Simulation summary

r2SCAN predicts that Mn₂LuBaO₅ (No. 129) has a magnetic moment of 0.00 μB per atom.
LAK gives RhSr₂O₄ (No. 139) a magnetic moment of 0.15 μB per atom.
PBE+U predicts that FeLi₂BO₄ (No. 7) has a magnetic moment of 0.00 μB per atom.
PBE predicts that MnFe6Co (P4/mmm) has a magnetic moment of 2.04 μB per atom.
PBEsol predicts that NiFe₂Ru (No. 123) (under uniaxial strain of +2% in the [001] direction) has a magnetic moment of 1.33 μB per atom.
LDA gives TiCrNb2N4 (P3m1) (at 2.5 GPa) a magnetic moment of 0.22 μB per atom.
As measured, Fe2LuO4 (R-3m) has a net moment of 0.414 μB/atom (a saturated moment, from the magnetisation). HSE06 predicts that Fe₂LuO₄ (No. 12) has a magnetic moment of 0.00 μB per atom.
r2SCAN gives FeRuBi₂O₆ (No. 146) (under uniaxial strain of +3.6% in the [0001] direction) a magnetic moment of 0.48 μB per atom.
PBE predicts that VO2 (Pmc21) (remark: not the ground state) has a magnetic moment of 0.00 μB per atom.
PBE gives tetragonal La2CoO4 (I4/mmm) (-1% uniaxial strain along [100]) (remark: doubtful) a magnetic moment of 0.30 μB per atom.
In the lab, BiMn (P63/mmc) shows a net moment of 2.05 μB/atom (at 5 K, by magnetometry, on a single crystal). LDA gives BiMn (No. 194) (biaxially strained by -1.2% in the (0001) plane) a magnetic moment of 1.60 μB per atom.
PBEsol predicts that Cr₂O₃ (No. 167) (+1% (0001) biaxial strain, out-of-plane dimension fixed) has a magnetic moment of 0.00 μB per atom.
PBE predicts that VBiPb₂O₆ (No. 123) (remark: not the ground state) has a magnetic moment of 0.10 μB per atom.
PBEsol predicts that RuLaCa₂O₆ (No. 148) (at the lattice parameters of Ba₂LaRuO₆) has a magnetic moment of 0.30 μB per atom.
r2SCAN gives ZnCu₃Mn₂F₁₂ (No. 65) a magnetic moment of 0.72 μB per atom.
PBE predicts that Rh₂Ag₃LiO₆ (No. 12) (under uniaxial strain of +4.5% in the [001] direction) (remark: doubtful: the smearing may have much effect on the result) has a magnetic moment of 0.17 μB per atom.
PBEsol predicts that Al₃VO₆ (No. 146) (biaxially strained by -1% in the (0001) plane) has a magnetic moment of 0.20 μB per atom.
PBE gives BiPbPdCo (No. 38) a magnetic moment of 0.00 μB per atom.
optB86b-vdW gives a two-dimensional (2D) nanosheet of CrBr₃ (isotropic in-plane strain of +1%) a magnetic moment of 0.75 μB per atom.
PBEsol gives a two-dimensional (2D) nanosheet of VCl₃ (isotropic in-plane strain of +1.5%) a magnetic moment of 0.50 μB per atom.
PBEsol gives Ni₂CoFe (No. 25) (-3% (001) biaxial strain, out-of-plane dimension fixed) a magnetic moment of 1.35 μB per atom.
PBE gives AlMn₈VNb₂ (No. 156) a magnetic moment of 0.08 μB per atom.
HSE06 gives Ti₂Cr₂AgCuS₈ (No. 44) (under uniaxial strain of +3% in the [100] direction, other dimensions fixed) a magnetic moment of 0.43 μB per atom.
r2SCAN gives VSr₂TeO₆ (No. 166) a magnetic moment of 0.00 μB per atom.
LDA predicts that FeCrCl₄ (No. 8) (+2.4% (001) biaxial strain, out-of-plane dimension fixed) has a magnetic moment of 1.31 μB per atom.
PBE+D3(BJ) gives MoVS₄ (No. 187) (at the lattice parameters of TaMoS₄) a magnetic moment of 0.14 μB per atom.
PBE+U gives Ni₂Y₂BaO₇ (No. 139) a magnetic moment of 0.17 μB per atom.
r2SCAN predicts that La2MnSiO6 (P-1) (remark: not the ground state) has a magnetic moment of 0.50 μB per atom.
rSCAN gives SnAlMn₆C₂ (No. 123) a magnetic moment of 1.58 μB per atom.
PBE gives Ni₃NaB (No. 191) a magnetic moment of 0.00 μB per atom.
Experimentally, unstrained FeNi3 (Cu3Au type, Pm-3m) has a saturation moment per atom of 1.2 μB (ordered, approximate). PBE gives L12 FeNi₃ (biaxially strained by -1.2% in the (001) plane) a magnetic moment of 1.18 μB per atom.
LDA predicts that a sheet of CeTe3 (remark: doubtful) has a magnetic moment of 0.17 μB per atom.